First-principles data

Task: estimate the DFT-PBEsol result for NiPt2Fe3 (C2/m) (6 GPa).
Answer: lattice constant a 12.78 Å, lattice constant b 2.619 Å, lattice constant c 4.465 Å, density 13.77 g/cm³, mean distance to the nearest neighbour 2.520 Å and shortest distance from Ni to its first shell of neighbours 2.526 Å

Task: estimate the DFT-r2SCAN result for Mn5Fe (Cm).
Answer: lattice constant a 8.972 Å, lattice constant b 2.449 Å, lattice constant c 5.812 Å, density 8.878 g/cm³, mean distance to the nearest neighbour 2.401 Å and β of the conventional cell 104.5 °

Task: estimate the DFT-PBEsol result for ordered CeSeBr0.5Cl0.5 (P-4m2) (under uniaxial strain of -2% in the [001] direction).
Answer: lattice constant a 4.345 Å, lattice constant c 7.629 Å, density 6.380 g/cm³, mean distance to the nearest neighbour 2.910 Å, shortest distance from Se to its first shell of neighbours 2.874 Å and longest distance from Se to its first shell of neighbours 3.783 Å

Task: estimate the r2SCAN+rVV10 result for GeSiC (P-3m1).
Answer: lattice constant a 3.046 Å, lattice constant c 11.03 Å, density 4.225 g/cm³, mean distance to the nearest neighbour 1.912 Å, shortest distance from C to its first shell of neighbours 1.862 Å and longest distance from C to its first shell of neighbours 2.014 Å

Task: estimate the DFT-r2SCAN result for Al5Co2Ru3 (R-3m) (3 GPa).
Answer: lattice constant a 4.118 Å, lattice constant c 25.25 Å, density 7.469 g/cm³, mean distance to the nearest neighbour 2.500 Å, shortest distance from Co to its first shell of neighbours 2.495 Å and longest distance from Co to its first shell of neighbours 2.549 Å

Task: estimate the DFT-PBEsol result for FeMn3Hf2 (R-3m).
Answer: lattice constant a 4.836 Å, lattice constant c 12.12 Å, density 11.72 g/cm³, mean distance to the nearest neighbour 2.565 Å, shortest distance from Hf to its first shell of neighbours 2.840 Å and longest distance from Hf to its first shell of neighbours 3.005 Å

Task: estimate the DFT-r2SCAN result for NiFeZr6 (I4/mmm).
Answer: lattice constant a 4.577 Å, lattice constant c 15.01 Å, density 6.991 g/cm³ and mean distance to the nearest neighbour 2.870 Å

As measured, unstrained PtCo (P4/mmm) has a density of 15.5 g/cm³ (permanent magnet grade).
Task: estimate the DFT-PBEsol result for PtCo (P-3m1) (+0.5% isotropic strain within the (0001) plane).
Answer: lattice constant a 2.673 Å, lattice constant c 8.497 Å, density 16.05 g/cm³, mean distance to the nearest neighbour 2.501 Å, shortest distance from Co to its first shell of neighbours 2.395 Å and longest distance from Co to its first shell of neighbours 2.673 Å

Task: estimate the DFT-PBEsol result for AgPd2Cr (P4/mmm) (4 GPa).
Answer: lattice constant a 3.946 Å, lattice constant c 3.710 Å, density 10.71 g/cm³, mean distance to the nearest neighbour 2.708 Å, shortest distance from Pd to its first shell of neighbours 2.708 Å and longest distance from Pd to its first shell of neighbours 2.790 Å

When unstrained SiC (27H, P3m1) is measured, a = 3.079, c = 67.996 Å. When unstrained SiC (α (hexagonal), P63mc) is measured, the density is 3.217 g/cm³.
Q: What does DFT-HSE06 give for 27H-SiC (P3m1) (+1% isotropic strain within the (0001) plane)?
A: The lattice constant a is 3.104 Å, the lattice constant c is 67.72 Å, the density is 3.181 g/cm³, the mean distance to the nearest neighbour is 1.889 Å, the shortest distance from C to its first shell of neighbours is 1.887 Å and the longest distance from C to its first shell of neighbours is 1.898 Å.

Task: estimate the r2SCAN+D3(BJ) result for W3NbS3Se5 (P3m1).
Answer: lattice constant a 3.283 Å, lattice constant c 25.50 Å, density 7.922 g/cm³, mean distance to the nearest neighbour 2.495 Å, shortest distance from W to its first shell of neighbours 2.423 Å and longest distance from W to its first shell of neighbours 2.534 Å

Experimentally, Sb2Te3 (R-3m) has a = 4.267, c = 30.451 Å (Bi2Te3-type rhombohedral, 300 K, hexagonal setting, neutron powder diffraction) and a density of 6.5 g/cm³ (300 K).
Q: What does HSE06+D3 give for alpha-Sb2Te3?
A: The lattice constant a is 4.261 Å, the lattice constant c is 30.63 Å, the density is 6.478 g/cm³, the mean distance to the nearest neighbour is 3.015 Å, the shortest distance from Te to its first shell of neighbours is 2.981 Å and the longest distance from Te to its first shell of neighbours is 3.148 Å.

Q: What does DFT-r2SCAN give for NiPt4RuSi4 (Amm2) (under uniaxial strain of +1% in the [100] direction)?
A: The lattice constant a is 7.419 Å, the lattice constant b is 3.162 Å, the lattice constant c is 12.18 Å, the density is 12.23 g/cm³, the mean distance to the nearest neighbour is 2.436 Å and the shortest distance from Ru to its first shell of neighbours is 2.376 Å.

Task: estimate the DFT-PBEsol result for CoAuNa2O4 (Pm) (+2% isotropic strain within the (100) plane).
Answer: lattice constant a 3.659 Å, lattice constant b 5.641 Å, lattice constant c 5.900 Å, density 5.248 g/cm³, mean distance to the nearest neighbour 1.991 Å and shortest distance from Na to its first shell of neighbours 2.366 Å

Q: What does DFT-r2SCAN give for Zn2HgS2Te (P3m1)?
A: The lattice constant a is 4.079 Å, the lattice constant c is 20.37 Å, the density is 5.917 g/cm³ and the mean distance to the nearest neighbour is 2.438 Å.

In experiments on SnSb2Te4 (R-3m) at ambient pressure, a = 4.296, c = 41.542 Å (powder X-ray diffraction at room temperature). In experiments on SnSb2Te4 (trigonal, R-3m) at ambient pressure, the density is 6.493 g/cm³ (calculated from lattice parameters).
Task: estimate the r2SCAN+rVV10 result for SnSb2Te4 (R-3m) (4.5 GPa).
Answer: lattice constant a 4.236 Å, lattice constant c 40.13 Å, density 6.972 g/cm³, mean distance to the nearest neighbour 3.006 Å, shortest distance from Sn to its first shell of neighbours 3.060 Å and longest distance from Sn to its first shell of neighbours 3.060 Å

Q: What does r2SCAN+rVV10 give for Sn2PtSe6 (C2/m) (+1% biaxial strain in the (001) plane)?
A: The lattice constant a is 13.86 Å, the lattice constant b is 3.837 Å, the lattice constant c is 8.720 Å, the density is 6.678 g/cm³, the mean distance to the nearest neighbour is 2.603 Å and the shortest distance from Sn to its first shell of neighbours is 2.700 Å.

Q: What does DFT-r2SCAN give for Ta3W2Mo3 (Pmmm) (-1% biaxial strain in the (001) plane)?
A: The lattice constant a is 4.480 Å, the lattice constant b is 4.500 Å, the lattice constant c is 6.474 Å, the density is 15.25 g/cm³, the mean distance to the nearest neighbour is 2.758 Å and the shortest distance from Mo to its first shell of neighbours is 2.750 Å.

Q: What does DFT-r2SCAN give for W3Mo3Ni2 (P4mm)?
A: The lattice constant a is 3.860 Å, the lattice constant c is 7.741 Å, the density is 13.77 g/cm³, the mean distance to the nearest neighbour is 2.719 Å, the shortest distance from Ni to its first shell of neighbours is 2.716 Å and the longest distance from Ni to its first shell of neighbours is 2.747 Å.

Q: What does DFT-PBEsol give for TiCo4Ge3 (I4/mmm) (+2.4% biaxial strain in the (001) plane)?
A: The lattice constant a is 4.177 Å, the lattice constant c is 11.13 Å, the density is 8.573 g/cm³, the mean distance to the nearest neighbour is 2.481 Å, the shortest distance from Ti to its first shell of neighbours is 2.520 Å and the longest distance from Ti to its first shell of neighbours is 2.954 Å.

Task: estimate the HSE06+D3 result for GaBN2 (P-6m2) (2 GPa).
Answer: lattice constant a 2.906 Å, lattice constant c 6.713 Å, density 3.673 g/cm³, mean distance to the nearest neighbour 1.678 Å, shortest distance from Ga to its first shell of neighbours 1.678 Å and longest distance from Ga to its first shell of neighbours 1.678 Å

Task: estimate the DFT-r2SCAN result for AlCu3Pt (Imm2).
Answer: lattice constant a 2.764 Å, lattice constant b 3.408 Å, lattice constant c 13.52 Å, density 10.76 g/cm³, mean distance to the nearest neighbour 2.525 Å and shortest distance from Al to its first shell of neighbours 2.567 Å

Q: What does DFT-r2SCAN give for Ag2SbGaTe4 (Fmm2)?
A: The lattice constant a is 8.589 Å, the lattice constant b is 10.09 Å, the lattice constant c is 12.01 Å, the density is 5.858 g/cm³ and the mean distance to the nearest neighbour is 2.706 Å.

Task: estimate the DFT-r2SCAN result for SbP (C2/m) (1 GPa).
Answer: lattice constant a 11.64 Å, lattice constant b 3.182 Å, lattice constant c 6.082 Å, density 4.713 g/cm³, mean distance to the nearest neighbour 2.384 Å and shortest distance from P to its first shell of neighbours 2.198 Å